Compound	Space group	Case	Theory	Remark	Result	experiment
InTe	-	isolated sheet, bilayer, 0° twist, Te atop Te	PBE+D3(BJ)	-	a 4.302 Å; average nearest-neighbor distance ⟨dNN⟩ 2.822 Å; thickness d from the bottommost to the topmost atom 15.26 Å; interlayer separation d (center to center) 9.645 Å	-
Ti4Al2CN	No. 164	(1,1) superlattice	GGA-PBE	-	ρ_calc 4.138 g/cm3; average nearest-neighbor distance ⟨dNN⟩ 2.285 Å; a 3.034 Å; unit cell dimension c 13.67 Å; average bond length from N to its 6 closest atoms 2.092 Å; average bond length from C to its 6 closest atoms 2.100 Å	Ti2AlC0.5N0.5 (alloy, hexagonal, P63/mmc): density 4.2 g/cm³ (polycrystal, experimental density)
InGa3As2SbP	Pm	1 + 1 superlattice	PET-OMAD-S (machine-learned potential)	-	atomic volume 25 Å3/atom	-
LaYBr6	No. 174	-	GGA-PBEsol	-	ρ_calc 5.071 g/cm3; average nearest-neighbor distance ⟨dNN⟩ 2.981 Å; a 7.929 Å; unit cell dimension c 4.254 Å; average bond length from Br to its 3 closest atoms 3.037 Å	-
BaSrPt2Al2	No. 25	(2,2) superlattice	PET-OMat-S (machine-learned potential)	-	atomic volume 26 Å3/atom	-
NaLiBi2Te4	No. 51	(2,2) superlattice	r²SCAN	doubtful: differences from other cells or methods may come from unequal k-meshes, smearings or other settings	hole effective mass (harmonic mean over directions) 0.600 m_0	-
In4P2SbAs	No. 115	(1,1) superlattice	PET-MAD-S 1.6+D3(BJ) (machine-learned potential)	-	shear modulus (VRH average) 25.49 GPa; VRH Young's modulus 66.74 GPa; elastic constant C11 97.48 GPa; elastic constant C12 29.53 GPa; elastic constant C13 47.44 GPa; elastic constant C33 80.12 GPa	-
Sr2CuO2Te	No. 123	-	GGA-PBE	-	electronic DOS in a window of about ±0.4 eV centered on the Fermi energy 0.269 states/eV per atom	-
MoTe2	-	sheet, two layers, parallel, Te over a hollow	HSE06	doubtful	ionization potential 5.1 eV	-
KTlTeCl6	No. 216	(1,1) superlattice	r²SCAN	-	electron band mass 0.55 m_0	-
PbFCl-type BaFI	-	-	GGA-PBE	-	a 4.636 Å; ρ_calc 5.162 g/cm3; average nearest-neighbor distance ⟨dNN⟩ 3.009 Å; average bond length from I to its 18 closest atoms 4.068 Å	a = 4.654 Å; BaFI (P4/nmm): density 5.45 g/cm³ (Eu-doped)
SnBiSbS4	-	sheet, two layers, turned 180°, S over a deeper S	rev-vdW-DF2	-	bilayer E_bind per unit area 0.296 J/m^2	-